First-principles data

When P substituting for S (next to 1 Cu and 3 Zn) in CuZnS2 (P3m1) (under +2% of biaxial strain in the (0001) plane, 12.5% P) is calculated with RPBE, the density of states within about 0.4 eV of the Fermi level is 0.614 states/eV per atom.
When GeSe2 (Pa-3) is calculated with CHGNet 0.3.0 (machine-learned potential), the volume is 23.3 Å³ per atom.
When a two-dimensional structure of ordered W0.5Mo0.5Te2 is calculated with rev-vdW-DF2, the calculated band gap is 1.19 eV.
When NiTi (P4/mmm) is calculated with GGA-PBE, the volume is 13.6 Å³ per atom. When NiTi (P21/m) is measured, the volume is 13.68 Å³/atom (diffraction).
We ran GGA-PBEsol on the (110) face of gupeiite (Fe3Si) (7.8 Å thick film) and found that its largest spin moment on one atom is 2.554 μB.
When a neutral O vacancy (site 5 of 6) in MgZn2O3 (P3m1) (36-atom cell, from the pure elements) is calculated with PBE+D3(BJ) (remark: doubtful: it includes the strain energy of another functional's geometry), the defect formation energy is 3.63 eV.
We ran r²SCAN on WTaSi4 (Cmmm) and found that its volume is 13.9 Å³ per atom.
We ran PET-MAD-S 1.6 (machine-learned potential) on ReTe2 (110) (Pa-3) (9.2 Å thick film) and found that its surface energy is 1.04 J/m².